Zn3CuO4 in Pm; DFT (PBE); density: 5.469 g/cm3; ⟨d_NN⟩: 1.979 Å; a-axis lattice constant: 5.331 Å; cell length b: 3.245 Å; unit cell dimension c: 5.681 Å; conventional unit-cell parameter β: 90.29 deg
TlSrWNbO6 in F-43m; DFT (r2SCAN); density: 8.508 g/cm3; ⟨d_NN⟩: 2.159 Å; a-axis lattice constant: 8.036 Å; average distance from the Tl site to its 12 nearest neighbors: 2.841 Å
SnCdNSb in P3m1; DFT (PBE); density: 5.935 g/cm3; ⟨d_NN⟩: 2.340 Å; a-axis lattice constant: 4.104 Å; unit cell dimension c: 7.037 Å; mean first-shell distance at the Sn site: 2.071 Å
rock-salt silver chloride in Fm-3m; DFT (PBEsol); density: 5.897 g/cm3; ⟨d_NN⟩: 2.722 Å; a-axis lattice constant: 5.445 Å; average distance from the Ag site to its 6 nearest neighbors: 2.722 Å; vs experiment: density 5.56 g/cm³ (cerargyrite, given as specific gravity), a = 5.55 Å
tin ditelluride in Fd-3m, (001) biaxial strain, ε = +1.5%; DFT-LDA; density: 6.926 g/cm3; ⟨d_NN⟩: 2.952 Å; shortest Te–X distance (X in the first shell): 2.952 Å; maximum distance from Te to its first-shell neighbors: 2.963 Å; out-of-plane strain ε_⊥ for the (001) orientation: -1.921 %
InBP2 in R3; PBE+D3(BJ); density: 3.971 g/cm3; ⟨d_NN⟩: 2.048 Å; a-axis lattice constant: 6.226 Å; unit cell dimension c: 21.03 Å; mean first-shell distance at the P site: 1.916 Å
Mn2SrAs2 in P-3m1; DFT (PBEsol) (remark: not the ground state); density: 5.876 g/cm3; ⟨d_NN⟩: 2.506 Å; a-axis lattice constant: 3.948 Å; unit cell dimension c: 7.271 Å; average distance from the As site to its 4 nearest neighbors: 2.397 Å
Al4P2AsSb in Cm; DFT (PBEsol); density: 3.305 g/cm3; ⟨d_NN⟩: 2.417 Å; a-axis lattice constant: 13.35 Å; cell length b: 4.023 Å; unit cell dimension c: 6.963 Å; conventional unit-cell parameter β: 100.0 deg
Pd2TeSeS2 in P2_1, under 2 GPa; rVV10; density: 6.381 g/cm3; ⟨d_NN⟩: 2.385 Å; shortest S–X distance (X in the first shell): 2.258 Å; maximum distance from S to its first-shell neighbors: 2.477 Å; volume strain ε_V: -7.542 %
TaLi2SbO6 in R3; DFT-LDA; density: 6.747 g/cm3; ⟨d_NN⟩: 1.949 Å; a-axis lattice constant: 5.084 Å; unit cell dimension c: 13.61 Å; average distance from the Sb site to its 6 nearest neighbors: 1.978 Å
CdPb2F6 in I4/mmm; DFT (PBE); density: 7.277 g/cm3; ⟨d_NN⟩: 2.329 Å; a-axis lattice constant: 4.551 Å; unit cell dimension c: 14.12 Å; average distance from the Cd site to its 6 nearest neighbors: 2.252 Å
indium manganite in R3m; DFT (PBEsol) (remark: not the ground state); density: 6.292 g/cm3; ⟨d_NN⟩: 1.976 Å; a-axis lattice constant: 3.348 Å; unit cell dimension c: 17.76 Å; average distance from the Mn site to its 5 nearest neighbors: 1.929 Å